First-principles data

compound; space group; case; experiment; method; remark; result
cubic InAlO3; Pm-3m, cubic; -; -; DFT-PBE; -; bulk modulus K 177 GPa
rhombohedral ordered Cd0.2Zn0.8Se; R3m, rhombohedral; (0001) in-plane biaxial strain of -1%; -; MACE-MPA-0 (machine-learned potential); -; volume 24.6 Å3/atom
orthorhombic K3TaNb2O9; Amm2, orthorhombic; (100) in-plane biaxial strain of +3%; -; MACE-MPA-0 (machine-learned potential); -; volume 14.1 Å3/atom
tetragonal Ag2InTaO5; P4mm, tetragonal; at p = 15 GPa; -; SCAN; -; DOS within ~0.2 eV of E_F 0.028 states/eV per atom
MgCdZn2Se4; Cm; -; -; DFT-PBEsol; -; orientationally averaged effective hole mass (harmonic average) 0.326 m0
tetragonal silver indium sulfide; -; (110) in-plane biaxial strain of -1%; unstrained AgInS2 (I-42d): volume = 24.16 Å³/atom (diffraction); SevenNet-l3i5 (machine-learned potential); -; volume 25.0 Å3/atom
A15 V3Ir; -; -; -; PET-MAD-S 1.6 (machine-learned potential); without LO-TO splitting; ω_max(Γ) 337 cm⁻¹
trigonal AgSbSeTe; P3m1, trigonal; (0001) in-plane biaxial strain of -2%; -; DFT-PBE; -; "a 4.151 Å; unit-cell edge length c 7.066 Å; volumetric mass density 6.871 g cm⁻³; average nearest-neighbor distance ⟨d_NN⟩ 2.934 Å; shortest bond length from Se to its first coordination sphere 2.901 Å; longest Se bond length in the first coordination shell 2.939 Å"